Computed values

1. MoO2I2 (Cc), on the lattice of MoO2Br2: rVV10 (remark: without LO-TO splitting) highest zone-center phonon 828 cm-1
2. black orthorhombic caesium lead triiodide, -1% biaxial strain in the (001) plane: MACE-MPA-0 (machine-learned potential) (remark: without LO-TO splitting) highest zone-center phonon 125 cm-1
3. HfSe3 (P21/m), +1.5% uniaxial strain along [010], other dimensions held: rVV10 (remark: without LO-TO splitting) highest zone-center phonon 261 cm-1 [observed: unstrained HfSe3 (type B, P21/m): highest zone-centre phonon 296 cm⁻¹ (Ag diatomic stretching mode, Raman scattering)]
4. C16 Zr₂Ni (No. 140), +2.25% uniaxial strain along [110]: AM05 density of states within about 0.2 eV of the Fermi level 1.055 states/eV per atom
5. TiNb₅Fe₄Pd₂ (No. 139): hybrid DFT (HSE06) density of states within about 0.4 eV of the Fermi level 0.493 states/eV per atom
6. BaCaLa2Rh (P4/mmm): optB88-vdW density of states within about 0.2 eV of the Fermi level 1.128 states/eV per atom, shear modulus (Hill average) 17.37 GPa, Young's modulus (Hill average) 45.35 GPa, elastic constant C11 73.97 GPa, elastic constant C12 25.54 GPa, elastic constant C13 21.33 GPa
7. tetradymite-type Sb₂SeTe₂, at 4 GPa: vdW-DF3-opt2 (remark: without LO-TO splitting) highest zone-center phonon 184 cm-1 [observed: Sb2SeTe2 (rhombohedral tetradymite-type, R-3m) at ambient pressure: highest zone-centre phonon 168 cm⁻¹ (300 K, polarised micro-Raman)]
8. corundum divanadium trioxide, +1% biaxial strain in the (11-20) plane: PET-OMat-S (machine-learned potential) (remark: doubtful: it relaxed to a cell whose proportions differ from the given one's by over 8%) energy relative to the unstrained cell 1.695 meV/atom, mean in-plane stress, positive in tension 2.518 GPa
9. CsRbS2 (Imm2): DFT (LDA) volume 36.4 Å³/atom
10. TiNbMoZn (No. 99), -3% uniaxial strain along [001], other dimensions held: DFT (PBEsol) lowest optical phonon at the zone centre (negative if imaginary) 157.7 cm⁻¹
11. ordered Zr₀.₅Ti₁.₅C (No. 6): DFT (PBEsol) volume 13.8 Å³/atom
12. KCu₂VO₄ (No. 121): DFT (PBEsol) (remark: without LO-TO splitting) highest zone-center phonon 716 cm-1
13. vanadium aluminium carbide (No. 166): WC calculated band gap 0.00 eV [observed: V2AlC (MAX phase, P63/mmc): band gap 0 eV (a metal, no gap)]
14. BeCN₂ (No. 119), -1% uniaxial strain along [001]: DFT (r2SCAN) lowest optical phonon at the zone centre (negative if imaginary) 369.0 cm⁻¹
15. Sc₃Se₂S₂ (No. 12): DFT (PBEsol) lowest optical phonon at the zone centre (negative if imaginary) 102.5 cm⁻¹
16. karrooite (magnesium dititanate) (No. 63): hybrid DFT (HSE06) calculated band gap 4.54 eV [observed: band gap 3.4 eV (pseudobrookite)]
17. C2HgN2S2 (C2/m), at 0.5 GPa: DD-RSH-CAM calculated band gap 4.66 eV
18. Ti6Al2C (P4/mmm): PET-MAD-S 1.6 (machine-learned potential) elastic constant C44 82.78 GPa, Poisson's ratio (Hill average) 0.267, longitudinal speed of sound in a polycrystal 7.210 km/s, transverse speed of sound in a polycrystal 4.063 km/s, elastic Debye temperature 540.0 K
19. Rb₂YScS₄ (No. 164): r2SCAN+D3(BJ) static dielectric constant 12.0
20. KGaSnS₄ (No. 82): TM hole mass (harmonic mean over directions) 1.329 m_e
21. ZnPbP2 (I-42d), on the lattice of ZnSnP2: PBEsol0 calculated band gap 1.29 eV
22. Au₂AgIn₂Sn (No. 115), -2.25% biaxial strain in the (001) plane: DFT (r2SCAN) (remark: without LO-TO splitting) highest zone-center phonon 154 cm-1
23. Mg₂Mn₅STe₆ (No. 160): hybrid DFT (HSE06) (remark: not the ground state) magnetic moment 1.79 μB/atom
24. zinc(II) fluoride (No. 166): DD-RSH-CAM calculated smallest direct gap 10.53 eV [observed: ZnF2 (P42/mnm): band gap 7.0 eV]
25. MgNb₂Rh₃ (No. 123): hybrid DFT (HSE06) (remark: without LO-TO splitting) highest zone-center phonon 301 cm-1
26. BaGeSb (No. 187): PBEsol+D3(BJ) volume 30.1 Å³/atom
27. Ga₃AlP₂As₂ (No. 42), +1.8% shear strain between [010] and [001]: DFT (r2SCAN) mean distance to the nearest neighbour 2.389 Å, shortest distance from Ga to its first shell of neighbours 2.372 Å, longest distance from Ga to its first shell of neighbours 2.447 Å
28. BaYLi₂ (No. 123): DFT (PBEsol) volume 31.2 Å³/atom
29. LaCoAl (No. 12): DFT (r2SCAN) resistivity at 300 K 70.5 μΩ cm
30. chalcopyrite cadmium silicon diarsenide, +1.5% shear strain between [110] and [001]: DFT (PBEsol) lowest optical phonon at the zone centre (negative if imaginary) 44.89 cm⁻¹
31. ordered AlP₀.₈As₀.₂ (No. 44): PET-MAD-S 1.6 (machine-learned potential) lowest optical phonon at the zone centre (negative if imaginary) 92.79 cm⁻¹, mean lattice thermal conductivity at 300 K 52.61 W/(m K), mean lattice thermal conductivity at 300 K with a single isotope of each element 52.61 W/(m K)
32. Ge₃P₄ (No. 159): DFT (PBEsol) formation energy 0.15 eV/atom